Simulation summary

ZrTiCu in P4/nmm was studied in SevenNet-l3i5 (machine-learned potential) (remark: without LO-TO splitting), where its highest optical phonon frequency at Γ equals 271 cm-1.

Ni3Pb in Pm-3m was studied in GGA-PBEsol, where its mean atomic volume equals 13.2 Å3/atom.

Pb4SnS3Se2 in I4/mmm (+2% strain along [110], no Poisson relaxation) was studied in HSE, where its theoretical minimum direct band gap equals 0.561 eV, its ΔE vs. the undeformed cell equals 3.995 meV per atom and its uniaxial tensile stress (negative in compression) equals 2.308 GPa.

Within LDA, YCuGeS3 in P21/m is found to have a hole effective mass (harmonic mean over directions) of 1.163 m0.

Within MACE-MPA-0 (machine-learned potential), ScPdNiGa in F-43m is found to have a longitudinal sound velocity vl (polycrystalline) of 4.628 km s⁻¹, a polycrystalline transverse sound velocity of 1.856 km s⁻¹ and a Debye temperature from elastic constants of 252.9 K.

Mn4CoPtNi4 in P4/m ((001) biaxial strain, ε = +3%) was studied in HSE (remark: not the ground state), where its magnetic moment equals 2.09 μ_B/atom.

Within GGA-PBEsol, D019 Fe3Ga in P63/mmc (uniaxial [0001] strain of -2%) is found to have a unit-cell parameter a of 5.117 Å, a c of 4.030 Å, a ρ of 8.620 g/cm³, a mean nearest-neighbour (NN) spacing of 2.470 Å, a shortest Fe nearest-neighbour distance of 2.448 Å and a first-shell Fe bond distance (max.) of 2.670 Å.

Ag3AlGa2S6 in P31m (P31m configuration, 67% heteroatomic pairs) was studied in GGA-PBEsol, where its mean atomic volume equals 18.2 Å3/atom.

Within r2SCAN+D3(BJ), C10H6Se2 in P-1 (under 1.5 GPa pressure) is found to have a mean atomic volume of 10.6 Å3/atom. Experimentally, C10H6Se2 (P-1) at ambient pressure has a volume of 12.25 Å³/atom (298 K, diffraction).

Within r2SCAN-L, TiRhCu4 in F-43m is found to have a mean atomic volume of 12.7 Å3/atom.

Within r²SCAN, PbMgSe2 in R-3m (P-1 order with 50% unlike pairs) is found to have an energy difference ΔE with respect to the C2/m ordered configuration of -22.65 meV per atom.

Within GGA-PBEsol, Rb2CsYF6 in Fm-3m is found to have an optical reflectance for 589 nm light of 3.857 %, an optical constant n at 589 nm of 1.489, an Im(ñ) at 589 nm of 0.000, an optical constant n at 193 nm of 1.679 and an Im(ñ) at 193 nm of 0.089.